First-principles data

Task: estimate the DFT (r2SCAN) result for Ta3B (space group Cmcm).
Answer: formation energy -0.44 eV per atom

Task: estimate the r²SCAN+rVV10 result for AgZnBSe3 (space group Pc, #7).
Answer: formation energy -0.35 eV per atom

Q: What does r²SCAN+rVV10 give for NdPd3H4 (space group Fm-3m, #225)?
A: The formation energy is -0.41 eV per atom.

Task: estimate the r²SCAN+U result for CoCrZrO5 (space group P4/nmm, #129).
Answer: formation energy -2.32 eV per atom

Q: What does r²SCAN+rVV10 give for As5F3 (space group P-3, #147)?
A: The formation energy is -1.11 eV per atom.

Task: estimate the hybrid DFT (HSE06) result for KLaRe2O6 (space group Pmn2_1, #31).
Answer: formation energy -2.03 eV per atom

Task: estimate the r²SCAN+rVV10 result for Ca2PbSnTeSe3 (space group Cm, #8).
Answer: formation energy -1.30 eV per atom

Task: estimate the DFT (r2SCAN) result for Hf3FeCo2N (space group F-43m, #216).
Answer: formation energy -0.73 eV per atom

Task: estimate the r²SCAN+U result for orthorhombic perovskite CaCrO3.
Answer: formation energy -2.64 eV per atom

Task: estimate the r²SCAN+rVV10 result for As2TeSeS (space group Cc).
Answer: formation energy -0.05 eV per atom

Task: estimate the DFT (r2SCAN) result for Ba2CaMnSe4 (space group Cmc2_1, #36).
Answer: formation energy -1.97 eV per atom

Q: What does HSE06+D3 give for zinc-blende ZnTe?
A: The formation energy is -0.53 eV per atom.
As measured, it has a formation enthalpy of -119 kJ/mol (at 298 K).

Q: What does r²SCAN+rVV10 give for Mo3S7 (space group C2, #5)?
A: The formation energy is -0.88 eV per atom.

Q: What does DFT (r2SCAN) give for Mo2CrNi3Si3 (space group Pnma, #62)?
A: The formation energy is -0.48 eV per atom.

Task: estimate the DFT (r2SCAN) result for SmScRu2Si2 (space group Pmn2_1, #31).
Answer: formation energy -0.85 eV per atom

Q: What does DFT (r2SCAN) give for BaCrMoTe4 (space group P-1, #2)?
A: The formation energy is -0.77 eV per atom.

Task: estimate the r²SCAN+rVV10 result for SnSb2Se3S (space group R3m, #160).
Answer: formation energy -0.32 eV per atom

Q: What does r²SCAN+U give for K4AgCuGeF12 (space group I4_1md, #109)?
A: The formation energy is -2.58 eV per atom.

Task: estimate the r²SCAN+rVV10 result for Pr2Cd3Sb4 (space group Pc, #7).
Answer: formation energy -0.67 eV per atom

Q: What does DFT (r2SCAN) give for Sc3Sn4B (space group C2, #5)?
A: The formation energy is -0.52 eV per atom.

Q: What does DFT (r2SCAN) give for rhombohedral Y2Fe17N3?
A: The formation energy is -0.27 eV per atom.

Q: What does DFT (r2SCAN) give for NiSi9 (space group P-3m1, #164)?
A: The formation energy is -0.10 eV per atom.

Q: What does r²SCAN+rVV10 give for CrRuO5 (space group P-1, #2)?
A: The formation energy is -1.39 eV per atom.

Q: What does DFT (r2SCAN) give for SrOs2O6 (space group P-31m, #162)?
A: The formation energy is -1.67 eV per atom.